Calculated properties

CrLaS3 in Pnma
functional: DFT-HSE06
calculated E_gap: 1.06 eV

ilmenite-type magnesium metagermanate in R-3
functional: DD-RSH-CAM with spin-orbit coupling
calculated E_gap: 7.67 eV
expt.: MgGeO3 (Pbca): optical gap = 5.68 eV (polycrystal, 295 K, diffuse reflectance)

Ga2Te in I41/amd
functional: r2SCAN+rVV10
calculated E_gap: 0.00 eV

CdLi2Ge in Fm-3m
functional: DFT-r2SCAN
calculated E_gap: 0.00 eV